DFT results

B3P2Sb (Imm2, #44) was studied in HSE06, where its calculated smallest direct gap equals 1.458 eV.

Within HSE06, KLaTl2I6 (R3, #146) is found to have a calculated smallest direct gap of 3.968 eV.

Within HSE06, silver aluminium sulfide (AgAlS2) (Pna21, #33) is found to have a calculated smallest direct gap of 3.266 eV. In experiments on AgAlS2 (I-42d), the band gap is 3.13 eV (single crystal, room-temperature gap).

KHO (Cmc21, #36) was studied in evGW0@r²SCAN, where its calculated smallest direct gap equals 7.189 eV.

Within evGW0@PBEsol, Li2SrTe2 (P-3m1, #164) is found to have a calculated smallest direct gap of 4.309 eV.

Within DD-RSH-CAM, Al4PAs2Sb (I-42m, #121) (ε_[100] = +2%, uniaxial) is found to have a calculated smallest direct gap of 1.740 eV.

Within PBEsol, zinc blende gallium(III) nitride (F-43m, #216) (shear strain of +1.5% between the [110] and [001] directions) is found to have a calculated smallest direct gap of 1.674 eV. When unstrained GaN (cubic, F-43m) is measured, the band gap is 3.3 eV.

Within GAM, scandium(III) selenide (Sc2Se3) (C2/c, #15) is found to have a calculated smallest direct gap of 0.880 eV. In experiments on Sc2Se3 (Fddd), the band gap is 2.13 eV.

Within PBE0-1/3, Cu2ZnHfSe4 (I-4, #82) is found to have a calculated smallest direct gap of 3.860 eV.

Within optB88-vdW, Fr2NaGaCl5F (I4mm, #107) is found to have a calculated smallest direct gap of 2.963 eV.

Within PBEsol, ZnSnP2 (P-4m2) (at 8 GPa) is found to have a calculated smallest direct gap of 0.873 eV. Experiment gives ZnSnP2 (I-42d) at ambient pressure a band gap of 1.66 eV (298 K, direct).

CaCd2Zn2Te5 (R3m, #160) (ε_[0001] = +1.5%, uniaxial) was studied in HSE06, where its calculated smallest direct gap equals 1.531 eV, its energy relative to the unstrained cell equals 1.403 meV/atom and its uniaxial stress, positive in tension equals 0.881 GPa.

fluorite CdF2 (Fm-3m) (-2.25% uniaxial strain along [111]) was studied in evGW@r²SCAN, where its calculated smallest direct gap equals 7.636 eV. When unstrained CdF2 (Fm-3m) is measured, the smallest direct gap is 8.7 eV.

Within PBEsol, Cd2Sc3InO8 (R-3m) (-3.6% biaxial strain in the (0001) plane) is found to have a calculated smallest direct gap of 2.461 eV.

Within GW (G0W0 from HSE06), zinc(II) selenide (ZnSe) (ε_[001] = -1.5%, uniaxial) is found to have a calculated smallest direct gap of 2.885 eV. When unstrained ZnSe (sphalerite, F-43m) is measured, the band gap is 2.58 eV (at Γ).

Cd2Zn3O5 (Cm, #8) (+2.4% [100] uniaxial strain, lateral dimensions fixed) was studied in DD-RSH-CAM, where its calculated smallest direct gap equals 2.367 eV. Experimentally, Cd0.4Zn0.6O (alloy, wurtzite, P63mc) has an optical gap of 2.95 eV (direct, electrodeposited polycrystalline film, optical transmission).

Within HSE06, yttrium oxyselenide (Y2O2Se) (P-3m1, #164) (-3% [11-20] uniaxial strain, lateral dimensions fixed) is found to have a calculated smallest direct gap of 3.349 eV.

Within HSE06, Bi12SnO20 (I23, #197) (ε_[111] = -2.4%, uniaxial) is found to have a calculated smallest direct gap of 4.028 eV, an energy relative to the unstrained cell of 1.983 meV/atom and a uniaxial stress, positive in tension of -1.628 GPa.

Within HSE06, Rb2GaF5 (P4/mmm, #123) is found to have a calculated smallest direct gap of 7.864 eV, a shear modulus (Hill average) of 13.18 GPa, a Young's modulus (Hill average) of 33.49 GPa, an elastic constant C11 of 41.11 GPa, an elastic constant C12 of 4.93 GPa and an elastic constant C13 of 14.06 GPa.

Within HSE06, ZnSiO3 (Amm2) (on the lattice of ZnGeO3) is found to have a calculated smallest direct gap of 4.518 eV.

Cu2ZnSiSe2Te2 (Fmm2) was studied in HSE06, where its calculated smallest direct gap equals 1.075 eV.

Within ωB97X, silicon (Si) (C2/m, #12) (at 0.5 GPa) is found to have a calculated smallest direct gap of 5.828 eV. In experiments on Si (crystalline silicon, Fd-3m) at ambient pressure, the smallest direct gap is 3.35 eV (E0' transition).

Within vdW-DF2, NaLa2TaS4O2 (P1, #1) is found to have a calculated smallest direct gap of 1.560 eV.

Within evGW0@PBEsol, LiAuS (Cmcm, #63) is found to have a calculated smallest direct gap of 2.647 eV.

Within LDA, yavapaiite-type BaHfP2O8 (ε_[001] = -1.5%, uniaxial) is found to have a calculated smallest direct gap of 4.905 eV.

lithium tetraselenophosphate (Li3PSe4) (Pmn21, #31) (at 6 GPa) was studied in HSE06, where its calculated smallest direct gap equals 2.973 eV.

Within HSE06, MgCdZn2S4 (R3m, #160) (ε_[11-20] = -1.2%, uniaxial) is found to have a calculated smallest direct gap of 2.762 eV.

Within HSE06, Cu2Ga2GeO6 (C2/m, #12) (at 9 GPa) is found to have a calculated smallest direct gap of 2.653 eV.

Within LDA, Ba2Nb2O7 (C2/m, #12) (at 4 GPa) (remark: doubtful: it relaxed to a cell whose proportions differ from the given one's by over 8%) is found to have a calculated smallest direct gap of 3.011 eV.

Al3SbAs2 (I-4m2, #119) was studied in evGW@r²SCAN, where its calculated smallest direct gap equals 2.289 eV.

MgB2GeN4 (I-42m) (at 16 GPa) was studied in HSE06, where its calculated smallest direct gap equals 4.587 eV.

zinc blende cadmium sulphide (F-43m, #216) (shear strain of +2.25% between the [001] and [110] directions) was studied in HSE06, where its calculated smallest direct gap equals 2.087 eV. Measurements on unstrained CdS (sphalerite, F-43m) find a band gap of 2.4 eV.